| Formula | Symmetry | System | Method | Remark | Result | experiment |
|---|---|---|---|---|---|---|
| Pt7Pd | Fm-3m | - | PET-OMat-S (machine-learned potential) | without LO-TO splitting | top optical phonon 200 cm-1 | - |
| 2H-AlN | - | - | hybrid DFT (HSE06) | - | calculated band gap 5.60 eV | band gap 6.2 eV (wurtzite, 298 K) |
| cubic perovskite VRbF3 | - | - | PBEsol+DMFT | - | largest lasting moment of a d shell in the paramagnet 2.983 μB; largest instantaneous moment of a d shell 3.013 μB | - |
| lutetium cobalt hydride (LuCoH6) | R-3m, #166 | (0001) in-plane biaxial strain of +2.25%, no out-of-plane cell relaxation | DFT (r2SCAN) | - | energy relative to the unstrained cell 5.225 meV/atom; mean in-plane stress, positive in tension 5.092 GPa | - |
| Pb2BiInS5 | Cmc21 | - | PET-MAD-S 1.6 (machine-learned potential) | doubtful: it relaxed to a cell whose proportions differ from the given one's by over 8% | lowest optical phonon at the zone centre (negative if imaginary) 15.78 cm⁻¹ | - |
| strontium rhodium phosphide (SrRhP) | P-6m2, #187 | - | hybrid DFT (HSE06) | - | elastic constant C33 112.9 GPa; elastic constant C44 32.09 GPa; Poisson's ratio (Hill average) 0.312; longitudinal speed of sound in a polycrystal 5.021 km/s; transverse speed of sound in a polycrystal 2.625 km/s; elastic Debye temperature 314.9 K | - |
| α-GeTe | R3m | -0.5% biaxial strain in the (0001) plane | mBEEF | - | energy relative to the unstrained cell 0.050 meV/atom; mean in-plane stress, positive in tension -0.433 GPa | - |
| La3Rb3S3Te2Se | Cm, #8 | - | HISS | doubtful | mean electron mass 0.57 m_e | - |
| cobalt silver indium selenide (CoAgInSe3) | Cm, #8 | - | DFT (r2SCAN) | not the ground state | net moment 0.50 μB/atom | - |
| magnesium molybdenum oxide (MgMoO4) | I41/amd, #141 | - | LDA+U | - | calculated smallest direct gap 3.960 eV | MgMoO4 (C2/m): band gap 4.97 eV (single crystal, optical absorption edge) |
| SnHg2TeSSe | P21 | - | hybrid DFT (HSE06) | - | calculated smallest direct gap 1.966 eV | - |
| monoclinic As2Se3 | P21/c, #14 | under biaxial strain of +1.5% in the (010) plane | HSE06+D3(BJ) | - | calculated band gap 2.10 eV | unstrained As2Se3 (P21/c): band gap 1.8 eV |
| Nb-Pd-Al compound NbPdAl | I4mm, #107 | - | DFT (r2SCAN) | - | energy of formation -0.61 eV/atom | - |
| magnesium cadmium tin antimonide (MgCdSn2Sb4) | I-4, #82 | - | DFT-PBEsol | - | lowest optical phonon at the zone centre (negative if imaginary) 33.32 cm⁻¹ | - |
| calcium cadmium zinc selenide (Ca2CdZnSe4) | R3m, #160 | - | DFT-PBEsol | without LO-TO splitting | top optical phonon 266 cm-1 | - |
| ScAg3As2O8 | C2/m | at 4 GPa | hybrid DFT (HSE06) | - | longest distance from Sc to its first shell of neighbours 2.094 Å; change in volume -3.954 % | - |